| crystal | symmetry | theory | V/N [Å3/atom] | experiment |
|---|---|---|---|---|
| Sb1 Sn1 Ti1 | Fddd, no. 70 | GGA-PBE | 22.1 | volume = 21.56 Å³/atom (diffraction) |
| Cs1 La1 Se2 | R$\bar{3}$m, no. 166 | r²SCAN | 36.5 | - |
| W3B8 | Fmmm | r²SCAN | 9.0 | - |
| BaTh2TeSe4 | Pmc21 | r2SCAN+rVV10 | 30.3 | - |
| Al1 Ba1 Fe1 O4 | C2, no. 5 | r2SCAN+U | 15.6 | - |
| In1 Si1 Te3 | P$\bar{3}$1m, no. 162 | r2SCAN+rVV10 | 31.3 | - |
| Hf5 O13 Sc2 | C2/m, no. 12 | GGA-PBE | 14.1 | - |
| Br6 Li1 Mn1 Ru1 | P$\bar{3}$1c, no. 163 | r2SCAN+U+rVV10 | 24.0 | - |
| MnFeCoSi | F-43m | r2SCAN+rVV10 | 10.7 | - |
| Co4 Fe3 Ir1 | Im$\bar{3}$m, no. 229 | r²SCAN | 11.9 | - |
| As2 Cr2 Sr1 | I4/mmm, no. 139 | r²SCAN | 20.9 | - |
| Cl6 Li2 Ti1 | R$\bar{3}$, no. 148 | r2SCAN+rVV10 | 20.9 | - |
| Br3 Rb1 Yb1 | P4/mbm, no. 127 | r2SCAN+rVV10 | 34.4 | - |
| As2 Cs2 Hg1 | Pbcn, no. 60 | HSEsol | 43.1 | - |
| Co4 P12 Yb1 | Im$\bar{3}$, no. 204 | r²SCAN | 13.7 | - |
| UAl3C3 | P63/mmc | r²SCAN | 12.5 | - |
| Ba3 Mo2 O12 W2 | P$\bar{4}$m2, no. 115 | r2SCAN+U | 13.9 | - |
| Rb2LiCuCl6 | P-3m1 | r2SCAN+rVV10 | 24.2 | - |
| Au3 Eu1 Na1 P2 | R$\bar{3}$m, no. 166 | r²SCAN | 24.5 | - |
| CsCuCl$_3$ (cesium copper trichloride) | P2$_1$/c, no. 14 | r2SCAN+rVV10 | 27.7 | CsCuCl3 (P6122): volume = 26.94 Å³/atom (diffraction) |
| Ca2 Fe1 Mn3 | C2, no. 5 | r²SCAN | 20.9 | - |
| Ir1 Na1 O6 Ru1 | P2$_1$/m, no. 11 | r²SCAN | 11.1 | - |
| N1 Rb1 Sc2 Te2 | P4/mmm, no. 123 | r2SCAN+rVV10 | 26.0 | - |
| Be3 Cu1 Ti2 | R$\bar{3}$m, no. 166 | r²SCAN | 11.6 | - |
| Ni1 Sc5 Si3 | P6$_3$/mcm, no. 193 | GGA-PBE | 18.5 | - |
| BaSrSF2 | P4/nmm | r2SCAN+rVV10 | 20.9 | - |
| Al1 Be1 Mn2 | P4/mmm, no. 123 | r²SCAN | 11.9 | - |
| C19 F5 Tl1 | P3, no. 143 | r2SCAN+rVV10 | 10.8 | - |
| Cu4 F12 La1 | Immm, no. 71 | r²SCAN | 13.6 | - |
| Fe1 K3 Mn1 S4 | P1, no. 1 | HSE | 29.1 | - |
| Pt8Si3 | Pm-3m | r²SCAN | 15.9 | - |
| wurtzite aluminum phosphide | P6$_3$mc, no. 186 | r²SCAN | 20.6 | - |